Computed values

We ran HSE06 on Ga3Al4P6As [R3m] and found that its calculated VBM–CBM gap is 1.8 eV.
In the lab, unstrained PbSnO3 (Fd-3m) shows a band gap of 2.8 eV (powder, UV-vis diffuse reflectance). When lead metastannate (PbSnO₃) [Pm3̄m] (at the lattice parameters of PbTiO₃) is calculated with HSE06, the calculated VBM–CBM gap is 3.6 eV.
We ran MS-PBEl on tetragonal CHN [I4mm] and found that its calculated VBM–CBM gap is 7.2 eV.
When Si₆C₅Sn [P3m1] is calculated with HSE06, the calculated VBM–CBM gap is 0.0 eV.